- Br₂NbP₂Sc (Pm, No. 6): PBE+D3(BJ) atomic volume 23 Å³ per atom
- Ti₃Mo₂CrN₆ (titanium molybdenum chromium nitride) (P3m1, No. 156), constrained to the Hf₃Mo₂CrN₆ lattice: DFT-PBEsol average nearest-neighbor distance ⟨dNN⟩ 2.171 Å, average of the 6 shortest interatomic distances from the Ti site 2.193 Å
- B1 NSc, -2.4% [110] uniaxial strain: DFT-PBEsol lowest optical phonon frequency at Γ (imaginary shown as negative) 282.2 cm⁻¹
- GaIn2BN4 (Pm): DFT-PBE average of the 4 shortest interatomic distances from the In site 2.124 Å
- InAl3N4 (P3m1), at 6 GPa: DFT-PBEsol lowest optical phonon frequency at Γ (imaginary shown as negative) 90.68 cm⁻¹, ⟨ε∞⟩ 5.286
- SbNbCl4I4 (Imm2): PBE+D3(BJ) a 8.425 Å, unit-cell parameter b 8.997 Å, unit-cell edge length c 8.396 Å, volumetric mass density 4.509 g/cm^3, average nearest-neighbor distance ⟨dNN⟩ 2.580 Å
- HfSnS₄ (hafnium tin sulfide) (P3̄m1, No. 164): PET-OMAD-S+D3(BJ) (machine-learned potential) atomic volume 21 Å³ per atom
- hexagonal BaSe₃V, non-spin-polarized: DFT-PBE atomic volume 25 Å³ per atom [expt.: BaSe3V (P63/mmc): volume 24.87 Å³/atom (diffraction)]